First-principles data

r2SCAN gives rhombohedral Ba3Mg2Al7 (R-3m) a ΔHf of -0.21 eV atom⁻¹.

r2SCAN predicts that monoclinic MgPdSi (P2_1/c) has an interband ε2 at 0.5 eV of 65, an interband ε2 at 0.75 eV of 44, an interband ε2 at 1 eV of 31, an interband ε2 at 1.25 eV of 32, an interband ε2 at 1.5 eV of 25 and an interband ε2 at 2 eV of 16.

r2SCAN gives Sr6Zn2N (P21/c) a minimum strontium–nitrogen bond distance d_min of 2.58 Å and a minimum strontium–zinc bond distance d_min of 3.29 Å.

r2SCAN predicts that monoclinic BaU2S5 (P2_1/c) has a cell volume per atom of 24.0 Å³ per atom. In experiments on it, the volume is 23.27 Å³/atom (100 K, diffraction).

r2SCAN gives orthorhombic In5GaSn (Imma) a bulk resistivity times mean free path along the axis where the product is largest of 14.6 ×10⁻¹⁶ Ω m².

r2SCAN gives CaCoGa2 (Cmcm) a Vzz at the Ca nucleus of -2.70 ×10²¹ V/m², a Ca quadrupolar asymmetry parameter ηQ of 0.77, a magnitude of the Ca quadrupole coupling constant of 2.66 MHz, a highest-frequency Ca NQR line of 0.533 MHz, a Vzz at the Co nucleus of 2.23 ×10²¹ V/m² and a Co quadrupolar asymmetry parameter ηQ of 0.68.

r2SCAN+U gives hexagonal Ba3Fe2RuO9 (P6_3mc) (remark: metallic, and in good metals electrons carry most of the heat) a ratio of bulk modulus to shear modulus of 2.12, a speed of sound (longitudinal) of 5.70 km s⁻¹, a transverse sound velocity of 3.07 km s⁻¹, a vm of 3.43 km s⁻¹, a Debye temp. of 429 K and a minimum lattice thermal conductivity κ_min of 1.2 W m-1 K-1.

r2SCAN predicts that orthorhombic Sc2CuIn3 (Pmm2) has a density of electronic states at εF of 0.56 per eV per atom.

HSE06 gives BaAmO3 (C2/c) a computed minimum direct energy gap of 2.68 eV.

r2SCAN gives SrRuPdSn2 (P4/nmm) a reflectance at 450 nm of 45 %, a reflectance at 550 nm of 55 %, a reflectance at 633 nm of 60 % and a reflectance at 650 nm of 60 %.

r2SCAN gives Ti3IrC (Imma) an interband ε2 at 3 eV of 18 and an interband ε2 at 5 eV of 11.

r2SCAN+rVV10 predicts that BiSb11 (Cm) has a second-order elastic constant C44 of 33.3 GPa, a second-order elastic constant C55 of 32.8 GPa, a second-order elastic constant C66 of 33.4 GPa, a second-order elastic constant C15 of -20.5 GPa, a second-order elastic constant C25 of 20.6 GPa and a second-order elastic constant C35 of 0.3 GPa.

r2SCAN predicts that cubic Sc6ZrS8 (Fm-3m) has a computed energy gap of 0.00 eV.

r2SCAN predicts that SrBi7Ti6O24 (P1) has an electron effective mass m* of 2.70 m0.

r2SCAN+rVV10 shifted to the HSE06 gap predicts that monoclinic Tl3Ho2BiTe6 (C2/m) has a RI (long-wavelength limit) of 3.43, an electronic part of the relative permittivity (εel) of 11.8, a refractive index at 589 nm of 4.56, an optical birefringence (λ → ∞) of 0.086, a birefringence (λ = 589 nm) of 0.473 and an optical absorption edge at 1 μm⁻¹ (direct transitions only) of 1.68 eV.

r2SCAN gives orthorhombic LiPa2TaO8 (Cmmm) a minimum tantalum–oxygen bond distance d_min of 1.99 Å, a minimum lithium–oxygen bond distance d_min of 2.05 Å and a minimum protactinium–oxygen bond distance d_min of 2.14 Å.

r2SCAN gives tetragonal Mn2Co2IrPtAl2 (P-4m2) a minimum cobalt–aluminum bond distance d_min of 2.55 Å, a minimum manganese–cobalt bond distance d_min of 2.55 Å, a minimum manganese–iridium bond distance d_min of 2.55 Å and a minimum platinum–aluminum bond distance d_min of 2.57 Å.

r2SCAN gives orthorhombic MgCuAl (Amm2) a cell volume per atom of 15.7 Å³ per atom.

r2SCAN gives Rh2Ga9 (P21/c) a cell volume per atom of 16.3 Å³ per atom. In experiments on Rh2Ga9 (Pc), the volume is 16.40 Å³/atom (diffraction).

r2SCAN+U+rVV10 predicts that triclinic CuTa2F12 (P-1) has a cell volume per atom of 13.0 Å³ per atom.

r2SCAN shifted to the HSE06 gap gives K2NaPuO5 (Immm) an optical absorption edge at 1 μm⁻¹ (direct transitions only) of 3.42 eV, a computed optical absorption onset relative to Eg of 0.23 eV, an optical absorption edge at 10 μm⁻¹ (direct transitions only) of 3.64 eV, an absorption coefficient at 589 nm from direct transitions of 0.00 per μm and an ideal PCE at 0.5 μm absorber thickness (direct transitions only) of 1.8 %.

r2SCAN+rVV10 predicts that cubic ordered Cs0.25Na0.75PbCl3 (Im-3) has a Vzz at the Cs nucleus of 0.00 ×10²¹ V/m², a Vzz at the Na nucleus of 1.73 ×10²¹ V/m², a Na quadrupolar asymmetry parameter ηQ of 0.16, a magnitude of the Na quadrupole coupling constant of 4.34 MHz, a highest-frequency Na NQR line of 2.18 MHz and a Vzz at the Pb nucleus of 0.36 ×10²¹ V/m².

HSE06 predicts that monoclinic FeMoO4 (C2) has a largest sphere-integrated Fe moment magnitude of 3.42 Bohr magnetons.

r2SCAN gives Zr2SnGeTe2 (P-4m2) a density of electronic states at εF of 0.16 per eV per atom.

r2SCAN predicts that monoclinic TiIrO4 (Pc) has an E_hull of 67 meV/atom, a cohesion energy of 5.93 eV atom⁻¹, a density of 7.93 g/cm³, a formation energy per atom including spin-orbit coupling of -2.087 eV atom⁻¹ and a cohesive energy with SOC of 5.82 eV atom⁻¹.

r2SCAN+rVV10 predicts that Rb3Mg2PuBr9 (P-3m1) has a Pu spin moment magnitude (with SOC) of 5.29 Bohr magnetons and a total spin magnetic moment with spin-orbit coupling of 5.81 μB per formula unit.

r2SCAN predicts that TiNbCrMn (F-43m) has an avg. Bader vol. (Ti) of 10.3 Å³, an avg. Bader vol. (Nb) of 16.1 Å³, an avg. Bader vol. (Cr) of 14.8 Å³ and an avg. Bader vol. (Mn) of 16.2 Å³.

r2SCAN predicts that ScNbC (Pmmn) has a Sc 3d projected DOS at the Fermi level (states/eV per Sc atom) of 0.30, a Nb 4d projected DOS at the Fermi level (states/eV per Nb atom) of 0.49 and a C 2p projected DOS at the Fermi level (states/eV per C atom) of 0.069.

r2SCAN gives Ca5Cu2Ag (I4/mcm) an interband ε2 at 0.5 eV of 68, an interband ε2 at 0.75 eV of 56, an interband ε2 at 1 eV of 37, an interband ε2 at 1.25 eV of 23, an interband ε2 at 1.5 eV of 14 and an interband ε2 at 2 eV of 6.7.

r2SCAN gives tetragonal SrZn4Ga3 (P4/mmm) a λ at the reflectance dip of 580 nm and a reflectance at the dip of 50 %.

r2SCAN+U gives tetragonal CuO (I4/m) a largest sphere-integrated spin magnetic moment of 0.64 Bohr magnetons and an energy by which the best altermagnetic configuration is favored over the best non-altermagnetic one of -38 meV per magnetic atom. In the lab, CuO (C2/c) shows an ordered moment of 0.65 μB (for Cu).

r2SCAN gives NaAgCu2Cl4 (I-42m) a minimum copper–chlorine bond distance d_min of 2.33 Å, a minimum silver–chlorine bond distance d_min of 2.59 Å and a minimum sodium–chlorine bond distance d_min of 2.65 Å.